Computed values

Experiment gives IrO2 (P42/mnm) a highest zone-centre phonon of 752 cm⁻¹ (rutile, A1g, highest of Raman-active modes only, Raman scattering). When iridium oxide (IrO2) [P4_2/mnm] is calculated with MACE-MPA-0 (machine-learned potential) (remark: without LO-TO splitting), the highest-frequency Γ mode without LO–TO splitting is 661 1/cm. When a two-dimensional (2D) nanosheet of Zn2PBr is calculated with RPBE (remark: without LO-TO splitting), the highest-frequency Γ mode without LO–TO splitting is 341 1/cm. When a sheet of BSb is calculated with PBE+D3(BJ) (remark: without LO-TO splitting), the highest-frequency Γ mode without LO–TO splitting is 711 1/cm. We ran DFT-PBE on Sn2SeTe [R-3m] (external pressure of 3 GPa) (remark: without LO-TO splitting) and found that its highest-frequency Γ mode without LO–TO splitting is 134 1/cm. When Mg2CdZnO4 [P3m1] (+2.25% shear strain between [1-100] and [0001]) is calculated with MACE-MPA-0 (machine-learned potential) (remark: without LO-TO splitting), the highest-frequency Γ mode without LO–TO splitting is 567 1/cm. When In2SbAs [P-4m2] (under uniaxial strain of -1.5% in the [001] direction) is calculated with DFT-PBE (remark: doubtful: the k-mesh, or the interpolation on it, may be too coarse; without LO-TO splitting), the highest-frequency Γ mode without LO–TO splitting is 191 1/cm. We ran DFT-PBEsol on ScBN2 [P4/mmm] (external pressure of 6 GPa) (remark: without LO-TO splitting) and found that its highest-frequency Γ mode without LO–TO splitting is 754 1/cm. Experiment gives unstrained SiC (3-layer polytype, F-43m) a highest zone-centre phonon of 795 cm⁻¹ (Raman). When wurtzite silicon carbide (biaxially strained by -0.75% in the (0001) plane) is calculated with DFT-PBE (remark: without LO-TO splitting), the highest-frequency Γ mode without LO–TO splitting is 819 1/cm. When SnMg4SiO8 [F-43m] is calculated with DFT-PBEsol (remark: without LO-TO splitting), the highest-frequency Γ mode without LO–TO splitting is 778 1/cm. We ran DFT (LDA) on hafnium titanate (HfTiO4) [I-4m2] (biaxially strained by +1.6% in the (001) plane) (remark: without LO-TO splitting) and found that its highest-frequency Γ mode without LO–TO splitting is 664 1/cm. We ran DFT-PBE on Zn2CdS2Te [Imm2] (remark: without LO-TO splitting) and found that its highest-frequency Γ mode without LO–TO splitting is 279 1/cm. In the lab, unstrained CoSi (B20 cubic, P213) shows a highest zone-centre phonon of 423.4 cm⁻¹ (single crystal, 40 K, inelastic neutron scattering). We ran DFT-PBEsol on ε-cobalt monosilicide (+2.4% biaxial (111) strain at constant perpendicular cell length) (remark: without LO-TO splitting) and found that its highest-frequency Γ mode without LO–TO splitting is 416 1/cm. When aluminum monoxycarbide (Al2CO) [P-6m2] is calculated with SevenNet-0+D3(BJ) (machine-learned potential) (remark: without LO-TO splitting), the highest-frequency Γ mode without LO–TO splitting is 759 1/cm. We ran DFT-PBEsol on TaTiC2 [P4/mmm] (lattice parameters set to ZrTaC2 values) (remark: without LO-TO splitting) and found that its highest-frequency Γ mode without LO–TO splitting is 532 1/cm. We ran PBE+D3(BJ) on rock salt cesium hydride [Fm-3m] (remark: without LO-TO splitting) and found that its highest-frequency Γ mode without LO–TO splitting is 395 1/cm. We ran DFT (LDA) on Al2Ir [I4/mmm] (remark: without LO-TO splitting) and found that its highest-frequency Γ mode without LO–TO splitting is 453 1/cm. We ran DFT-PBEsol on GaGeInO4 [R3m] (remark: without LO-TO splitting) and found that its highest-frequency Γ mode without LO–TO splitting is 659 1/cm. We ran MACE-MPA-0 (machine-learned potential) on TiNbAl2 [Pmmm] (on the lattice of TiWAl2) (remark: without LO-TO splitting) and found that its highest-frequency Γ mode without LO–TO splitting is 360 1/cm. When Hg3K2Si2S8 [C2] is calculated with PET-OMat-S (machine-learned potential) (remark: without LO-TO splitting), the highest-frequency Γ mode without LO–TO splitting is 524 1/cm. We ran PBE+D3(BJ) on MgHgSeTe [Pmm2] (remark: without LO-TO splitting) and found that its highest-frequency Γ mode without LO–TO splitting is 290 1/cm. We ran DFT-PBE on HfW3O8 [P2/m] (remark: without LO-TO splitting) and found that its highest-frequency Γ mode without LO–TO splitting is 729 1/cm. As measured, unstrained SnO2 (rutile, P42/mnm) has a highest zone-centre phonon of 779.5 cm⁻¹ (powder, 80 K, Raman spectroscopy). When rutile tin dioxide (biaxially strained by -2% in the (110) plane) is calculated with SevenNet-0 (machine-learned potential) (remark: without LO-TO splitting), the highest-frequency Γ mode without LO–TO splitting is 749 1/cm. We ran MACE-MPA-0 (machine-learned potential) on PbSi5 [P3m1] (remark: without LO-TO splitting) and found that its highest-frequency Γ mode without LO–TO splitting is 421 1/cm. We ran PET-MAD-S 1.6+D3(BJ) (machine-learned potential) on SnGeO4 [Cmmm] (+1.6% strain along [100], no Poisson relaxation) (remark: without LO-TO splitting) and found that its highest-frequency Γ mode without LO–TO splitting is 795 1/cm.